Computed values

PBEsol+U+V predicts that tetragonal PdCoK2F6 (P4/mmm) (element: Pd) has an average linear-response Hubbard U of 6.19 eV, a mean extended Hubbard parameter V for metal–ligand pairs (linear response) of 1.43 eV and a d-orbital contribution to the valence band maximum from PBEsol+U+V of 40 %.
r2SCAN+U gives Cr5F13 (P21/m) a cell volume per atom of 12 Å³/atom.
r2SCAN meta-GGA predicts that tetragonal Cr3S4 (I4_1/amd) has a cell volume per atom of 18 Å³/atom. Experiment gives Cr3S4 (C2/m) a volume of 15.71 Å³/atom (diffraction).
r2SCAN meta-GGA predicts that cubic BeNi4LuSb (F-43m) has a total magnetic moment per atom of 0.1 Bohr magnetons per atom.
HSEsol gives triclinic NbLiI2Br4 (P1) a theoretical direct gap Eg^dir of 1.67 eV, a crystallographic density Dx of 4.39 g/cm^3 and a formation energy with respect to competing phases of 19 meV atom⁻¹.
r2SCAN meta-GGA predicts that orthorhombic CsC2N3 (Imm2) has a cell volume per atom of 24 Å³/atom.
r2SCAN meta-GGA gives cubic Cs2ZrMoC6N6 (Fm-3m) a crystallographic density Dx of 3.16 g/cm^3 and a cohesive energy of the solid of 5.86 eV per atom.
HSE06 hybrid DFT predicts that monoclinic VLiO3 (C2/m) has a theoretical direct gap Eg^dir of 4.63 eV. Experimentally, VLiO3 (C2/c) has a band gap of 3.1 eV (powder, 295 K, diffuse reflectance).
r2SCAN meta-GGA predicts that Gd6Ag2Au (P-62m) has an E_form of -0.3 eV per atom.
DD-r2SCANH gives LiBO2 (Aem2) a theoretical energy band gap of 10.0 eV. Measurements on LiBO2 (P21/c) find an optical gap of 7.56 eV (vacuum-UV transmission cutoff).
GGA-PBE predicts that monoclinic Fe2K4Cs2O5 (C2/m) has a cell volume per atom of 22 Å³/atom. Measurements on Fe2K4Cs2O5 (C2/m) find a volume of 21.66 Å³/atom (diffraction).
r2SCAN+rVV10 predicts that Co(OH)Cl (P63mc) has a total magnetic moment per atom of 0.8 Bohr magnetons per atom.
r2SCAN meta-GGA gives cubic HfMg (Pm-3m) a theoretical energy band gap of 0.0 eV.
r2SCAN+U gives triclinic AgMnS2O8 (P-1) an E_form of -1.5 eV per atom.
r2SCAN meta-GGA gives orthorhombic IrNi2Ta (Cmcm) an E_form of -0.5 eV per atom.
r2SCAN+rVV10 gives tetragonal PbTl3F5 (P4/nmm) a bulk modulus K of 24 GPa.
r2SCAN+U predicts that triclinic Fe3O10S2 (P-1) has a cell volume per atom of 12 Å³/atom.
r2SCAN+rVV10 predicts that La2GdO4Br (P4/mmm) has a cell volume per atom of 19 Å³/atom.
r2SCAN+rVV10 predicts that orthorhombic PdK2Br2F2 (Cmmm) has a crystallographic density Dx of 3.91 g/cm^3, a formation energy with respect to competing phases of 24 meV atom⁻¹ and a cohesive energy of the solid of 3.42 eV per atom.
r2SCAN meta-GGA predicts that orthorhombic IrHf (Cmcm) (element: H) has a mean hydrogen binding energy in the H-filled host of 0.18 eV.
r2SCAN+U gives tetragonal Fe2Ba4O7 (P4/mmm) a crystallographic density Dx of 5.96 g/cm^3 and a formation energy with respect to competing phases of 3 meV atom⁻¹.
r2SCAN, by a search for non-collinear orders predicts that MgFeInS4 (P3m1) has a net moment μ_net with unconstrained spin directions of 0.00 μB per formula unit.
r2SCAN meta-GGA gives Ta3Ir (Pm-3n) a cell volume per atom of 17 Å³/atom.
GGA-PBE gives CsAuO (I4/mmm) a cell volume per atom of 28 Å³/atom. Experiment gives CsAuO (I4/mmm) a volume of 26.54 Å³/atom (diffraction).